Formula; Symmetry; System; Functional; Remark; Result; experiment
MoNi3; R-3m; -; MACE-MPA-0 (machine-learned potential); -; energy of formation 0.13 eV/atom; -
SeS; P1; +1% biaxial strain in the (001) plane; rev-vdW-DF2; doubtful: it relaxed to a cell whose proportions differ from the given one's by over 8%; volume 24.6 Å³/atom; -
Be5Fe; F-43m; uniaxially strained by -3% along [001]; PET-OMat-S (machine-learned potential); -; volume 8.2 Å³/atom; -
La2STeH2; P-3m1; -; HSE06; doubtful; calculated smallest direct gap 2.498 eV; -
stannite copper cadmium germanium selenide; I-42m; -; HSE06; -; "lattice constant a 5.794 Å; lattice constant c 11.16 Å; density 5.568 g/cm³; mean distance to the nearest neighbour 2.435 Å; shortest distance from Cd to its first shell of neighbours 2.670 Å; longest distance from Cd to its first shell of neighbours 2.670 Å"; a = 5.748, c = 11.053 Å (α, stannite type), density = 5.45 g/cm³ (α, stannite type)
chromium diarsenide (CrAs2); Pnnm; -; PET-OMat-S (machine-learned potential); not the ground state; bulk modulus 110 GPa; -
CsKMoOF5; Imm2; ε_biax = -2% in the (010) plane; HSE06; -; "largest spin moment on one atom 0.908 μB; energy relative to the unstrained cell 1.449 meV/atom; mean in-plane stress, positive in tension -0.318 GPa"; -
Ca2SnO4; I4/mmm; -; AM05; -; calculated smallest direct gap 3.459 eV; Ca2SnO4 (Pbam): band gap = 5.05 eV
Zn2Si2P3Sb; C2; using the Zn2Si2P3As cell parameters; PBEsol; -; hole mass (harmonic mean over directions) 0.222 m_e; -
Fe2MnPd; Fm-3m; -; PBEsol; -; "elastic constant C12 127.8 GPa; elastic constant C44 90.50 GPa; largest spin moment on one atom 2.683 μB; Poisson's ratio (Hill average) 0.317; longitudinal speed of sound in a polycrystal 5.092 km/s; transverse speed of sound in a polycrystal 2.634 km/s"; -
Fe4Co8Al3Si; Pm-3m; -; PBEsol; -; net moment 1.27 μB/atom; -
Mg3Zn3S4Se2; P3m1; uniaxially strained by +1% along [1-100]; HSE06; -; mean transverse strain -0.309 %; -
Cr2TeO6; P42/mnm; no spin; MS2; doubtful: it includes the strain energy of another functional's geometry; energy relative to the ferromagnetic start 1823 meV per Cr atom; -
FePt; R-3m; -; LDA; -; energy of formation -0.04 eV/atom; FePt (P4/mmm): formation enthalpy = -45.9 kJ/mol (give or take 0.02)
YTi2N3; I4/mmm; -; r2SCAN; -; "lattice constant a 3.192 Å; lattice constant c 13.31 Å; density 5.549 g/cm³; mean distance to the nearest neighbour 2.091 Å; shortest distance from Y to its first shell of neighbours 2.257 Å; longest distance from Y to its first shell of neighbours 2.348 Å"; -
B7N5P2; R3m; -; SevenNet-0 (machine-learned potential); -; bulk modulus 202 GPa; -
Sn2P3O10; Cm; -; PBEsol; -; volume 12.8 Å³/atom; -
ScZr2Ag3Al3; Amm2; -; r²SCAN+SOC; -; calculated band gap 0.00 eV; -
C6H5ClN2; P-1; -; PET-MAD-S 1.6+D3(BJ) (machine-learned potential); -; energy of formation -0.07 eV/atom; -
HfNi4S4; I-42m; -; PET-OMat-S (machine-learned potential); -; volume 16.7 Å³/atom; -
La3YAu4Sn4; C2/m; -; r2SCAN; -; volume 26.2 Å³/atom; -
CoTa2Ge2; C2/m; -; r2SCAN; -; energy of formation -0.25 eV/atom; -
cubic perovskite rubidium tantalate; -; using the KTaO3 cell parameters; HSE06; -; calculated band gap 3.55 eV; -
YTaN2O; P2_1/c; -; PBEsol; -; energy of formation -2.09 eV/atom; -